First-principles data

Compound & Space group & measured & Method & Result \\
\hline
bismuth manganite (BiMnO₃) & #185 & BiMnO3 (monoclinic distorted perovskite, C2/c): band gap = 0.9 eV (powder, soft X-ray emission and absorption) & DFT-HSE06 & calculated minimum vertical gap between the valence and conduction bands 1.67 eV \\
NiMnS₂ & #186 & - & r2SCAN+rVV10 & calculated minimum vertical gap between the valence and conduction bands 0.98 eV \\
RaTl₂GePo₄ & #114 & - & DFT-HSE06 & calculated minimum vertical gap between the valence and conduction bands 0.88 eV \\
CuHfO₃ & #4 & - & DFT-r2SCAN & calculated minimum vertical gap between the valence and conduction bands 0.99 eV \\
Ta2NbO8 & P-1 & - & DFT-HSE06 & calculated minimum vertical gap between the valence and conduction bands 4.16 eV \\
FeGa₃O₆ & #187 & Ga1.5Fe0.5O3 (alloy, C2/m): smallest direct gap = 3.68 eV (film, doped, optical transmission) & DFT-HSE06 & calculated minimum vertical gap between the valence and conduction bands 3.23 eV \\
rubidium stannate (Rb₂SnO₃) & #63 & - & DFT-HSE06 & calculated minimum vertical gap between the valence and conduction bands 3.94 eV; density 4.84 g cm⁻³; decomposition energy (negative if stable) -39 meV/atom \\
Ag₂Fe₄S₇ & #4 & - & DFT-HSE06 & calculated minimum vertical gap between the valence and conduction bands 1.22 eV \\
Ca2Fe2TaN5 & P21 & - & DFT-HSE06 & calculated minimum vertical gap between the valence and conduction bands 2.70 eV; density 5.20 g cm⁻³ \\
LaCu₂O₄ & #15 & - & DFT-HSE06 & calculated minimum vertical gap between the valence and conduction bands 2.13 eV; density 6.52 g cm⁻³; decomposition energy (negative if stable) 9 meV/atom \\
chalcopyrite silver gallium selenide & - & band gap = 1.7 eV (optical absorption edge), band gap = 1.8 eV & DFT-HSE06 & calculated minimum vertical gap between the valence and conduction bands 1.40 eV; calculated E_g (with SOC) 1.35 eV \\
Ba₂Sb₂Te₅ & #62 & - & DFT-r2SCAN & calculated minimum vertical gap between the valence and conduction bands 0.76 eV \\
Ba₂Tc₂O₃(PO₄)₂ & #166 & - & DFT-HSE06 & calculated minimum vertical gap between the valence and conduction bands 3.07 eV; density 4.58 g cm⁻³; decomposition energy (negative if stable) 140 meV/atom \\
Na₂Cd₃S₆ & #1 & - & r2SCAN+rVV10 & calculated minimum vertical gap between the valence and conduction bands 1.07 eV \\
germanium selenide (GeSe) & #198 & GeSe (orthorhombic layered, Pnma): smallest direct gap = 1.21 eV (300 K, photoreflectance) & DFT-r2SCAN & calculated minimum vertical gap between the valence and conduction bands 1.37 eV \\
CuNbO₃ & #161 & CuNbO3 (C2/m): smallest direct gap = 2.09 eV (powder, diffuse reflectance), band gap = 2.0 eV (approximate value) & r2SCAN+U & calculated minimum vertical gap between the valence and conduction bands 1.56 eV; calculated E_g (with SOC) 1.48 eV \\
LaMnPO & #129 & band gap = 1.0 eV (295 K, infrared transmission) & DFT-HSE06 & calculated minimum vertical gap between the valence and conduction bands 1.89 eV; density 5.38 g cm⁻³ \\
TlRuO₄ & #14 & - & DFT-HSE06 & calculated minimum vertical gap between the valence and conduction bands 1.76 eV; density 8.52 g cm⁻³ \\
La₄O₅ & #10 & - & DFT-r2SCAN & calculated minimum vertical gap between the valence and conduction bands 0.76 eV \\
TaMo₂O₆ & #33 & - & r2SCAN+U & calculated minimum vertical gap between the valence and conduction bands 1.48 eV \\
ZnGa₂SiO₆ & #39 & - & DFT-r2SCAN & calculated minimum vertical gap between the valence and conduction bands 3.28 eV \\
SnGeS₂ & #4 & - & DFT-HSE06 & calculated minimum vertical gap between the valence and conduction bands 2.24 eV \\
Ba₃(BO₃)Br₃ & #2 & - & DFT-HSE06 & calculated minimum vertical gap between the valence and conduction bands 5.55 eV \\
CdTe & Pnnm & CdTe (zinc blende, F-43m): band gap = 1.5 eV & r2SCAN+rVV10 & calculated minimum vertical gap between the valence and conduction bands 1.25 eV \\